Computed values

L11 NiCu by DFT (PBE) (remark: doubtful: it includes the strain energy of another functional's geometry) => formation energy 0.0 eV per atom
ordered K0.5Rb0.5AuO2 (Amm2) by MACE-MPA-0+D3(BJ) (machine-learned potential) (remark: doubtful: it relaxed to a cell whose proportions differ from the given one's by over 8%; without LO-TO splitting) => highest zone-center phonon 566 cm⁻¹
YNb3C3 (P-6m2), (0001) in-plane biaxial strain of +3% by DFT (PBE) => volume 16 Å³ per atom
BaH2 (P63/mmc) by SevenNet-l3i5+D3(BJ) (machine-learned potential) => energy relative to the Pnma structure 19.71 meV/atom
FeAl2O4 spinel, (001) in-plane biaxial strain of +1.5% by DFT (PBEsol) => density 4.252 g/cm³, mean distance to the nearest neighbour 1.919 Å, shortest distance from Fe to its first shell of neighbours 1.976 Å, longest distance from Fe to its first shell of neighbours 1.976 Å, strain normal to the (001) plane -1.851 %; vs lab value: unstrained FeAl2O4 (hercynite, Fd-3m): density = 4.265 g/cm³ (X-ray density)
ZnS (P63/mmc) by DFT (PBE) => formation energy -0.5 eV per atom; vs lab value: ZnS (phase not stated): formation enthalpy = -203.48 kJ/mol (298 K)
wurtzite ZnSe (P63mc) by DFT (PBE) => volume 24 Å³ per atom; vs lab value: volume = 22.39 Å³/atom (diffraction)
Ba2BiTaO6 (Pmm2) by DFT (PBEsol) => volume 17 Å³ per atom
WSi3O8 (C2/m) by DFT (PBE) (remark: without LO-TO splitting) => highest zone-center phonon 847 cm⁻¹
Cu (Fm-3m) by DFT (r2SCAN) => volume 12 Å³ per atom; vs lab value: volume = 11.79 Å³/atom (293 K, diffraction)
La3TiAl2O9 (P4/mmm), +3% (001) biaxial strain, out-of-plane dimension fixed by DFT (PBE) => density of states within about 0.4 eV of the Fermi level 0.172 states/eV per atom, spin polarisation near the Fermi level 44.36 %, largest spin moment on one atom 0.630 μB
KLi2AuO2 (Ama2) by DFT (PBE) => volume 16 Å³ per atom